First-principles data

The (101) surface of Cd2Si2As3P [C2] was studied in r²SCAN+rVV10, where its E<sub>vac</sub> − E<sub>VBM</sub> equals 5.41 eV. Sc<sub>5</sub>Sb<sub>4</sub>S [I4/m, No. 87] was studied in DFT-r2SCAN, where its D<sub>calc</sub> equals 5.17 g/cm^3, its energy relative to the most stable decomposition products equals 40 meV atom⁻¹, its cohesive energy per atom equals 4.61 eV per atom and its D(E<sub>F</sub>) equals 0.26 per eV per atom. Within DFT-r2SCAN, Hf<sub>6</sub>C<sub>2</sub>N<sub>3</sub> [P-31m, No. 162] is found to have a calculated band-gap energy of 0.00 eV. A (20-1) slab of Zr<sub>2</sub>NiGa<sub>3</sub> [Cm, No. 8] was studied in the study of adsorption in HSE06 (starting from r²SCAN's structures), where its ΔE_H* (HSE06) equals -0.54 eV, its ΔE_N* (HSE06) equals -1.62 eV and its difference in adsorption energies (H minus N) at the HSE06 level equals 1.09 eV. Within DFT-r2SCAN, orthorhombic europium orthosilicate is found to have a net magnetization of 2.00 μ_B/atom. In experiments on it, the saturation moment per atom is 1.71 μB (orthorhombic, powder, 0 K). Within DFT-r2SCAN, the (110) surface of LiPd6Pt [Fm-3m] is found to have an E<sub>surf</sub> of 1.78 J m⁻². Within DFT-r2SCAN, CsRuS<sub>2</sub> [C2/c, No. 15] is found to have a max. atomic moment of 0.81 Bohr magnetons, a magnetization of 0.00 T and an energy of the lowest non-ferromagnetic order relative to the ferromagnetic state of -36 meV per magnetic atom. A (20-1) slab of Au<sub>2</sub>TlBi<sub>2</sub> [C2/m, No. 12] was studied in r²SCAN+rVV10, where its work function Φ equals 4.05 eV. A (111) slab of uranium dodecaboride [Fm-3m, No. 225] was studied in DFT-r2SCAN, where its E<sub>surf</sub> equals 3.18 J m⁻². Within DFT-r2SCAN, the H interstitial (H<sub>i</sub>) in Mg<sub>6</sub>In<sub>2</sub>N [P4/mmm, No. 123] is found to have a net cell magnetic moment change ΔM for one added H atom of 0.00 Bohr magnetons. Within DFT-HSE06, Ag<sub>16</sub>Cu<sub>8</sub>RuO<sub>4</sub>(PO<sub>4</sub>)<sub>7</sub> [P1, No. 1] is found to have a calculated band-gap energy of 1.43 eV. A (101) slab of YNi<sub>4</sub>Zn<sub>8</sub> [I4/mmm, No. 139] (ISPIN = 1) was studied in DFT-r2SCAN, where its E<sub>surf</sub> equals 1.56 J m⁻². Within DFT-HSE06, Ba2MgB6O12 [R-3] is found to have a calculated band-gap energy of 7.19 eV. In experiments on it, the optical gap is 6.97 eV (single crystal, UV transmission cut-off). A (100) slab of zinc-blende SnGe was studied in RPBE, where its E<sub>surf</sub> equals 0.56 J m⁻². normal spinel cobalt gallate was studied in r²SCAN+U, where its bulk modulus equals 197 GPa. Li<sub>15</sub>Sn<sub>4</sub> [I-43d, No. 220] was studied in DFT-r2SCAN, where its atomic volume equals 18.8 Å3/atom. rutile-type iridium dioxide was studied in r²SCAN+rVV10, where its D<sub>calc</sub> equals 11.78 g/cm^3, its energy relative to the most stable decomposition products equals -245 meV atom⁻¹, its cohesive energy per atom equals 5.42 eV per atom and its D(E<sub>F</sub>) equals 0.46 per eV per atom. In experiments on it, the density is 11.7 g/cm³ (tetragonal, 298 K) and the cohesive energy is 4.6736 eV per atom (tetragonal, 0 K). Within DFT-r2SCAN, a (001) slab of La<sub>6</sub>Sn<sub>3</sub>N<sub>2</sub> [I4/mmm, No. 139] is found to have an E<sub>surf</sub> of 0.42 J m⁻². Cd8Zn3IrTe12 [P1] was studied in r²SCAN+rVV10, where its shear modulus G equals 16 GPa and its Young's modulus of elasticity equals 44 GPa. A (010) slab of perovskite YRuO<sub>3</sub> was studied in DFT-r2SCAN (remark: may be polar), where its E<sub>surf</sub> equals 1.72 J m⁻². Sc<sub>2</sub>Mg<sub>2</sub>Ti [I4/mmm, No. 139] was studied in DFT-r2SCAN, where its D<sub>calc</sub> equals 2.77 g/cm^3, its energy relative to the most stable decomposition products equals 14 meV atom⁻¹, its cohesive energy per atom equals 3.25 eV per atom and its D(E<sub>F</sub>) equals 0.47 per eV per atom. Within r²SCAN+rVV10, Pb<sub>9</sub>TiO<sub>11</sub> [P4, No. 75] is found to have a net magnetization of 0.00 μ_B/atom. Li<sub>4</sub>Ba<sub>3</sub>Bi<sub>4</sub> [Immm, No. 71] was studied in DFT-r2SCAN, where its net magnetization equals 0.00 μ_B/atom. Within HSE06 (on a learned potential's structures, which DFT didn't relax again where its forces were small, with any size correction from that potential's own relaxations, and in HSE06's lattice), Pr2Zr2O7 [Fd-3m] is found to have a HSE06 migration barrier of interstitial Cu along the lowest-energy path of 1.181 eV.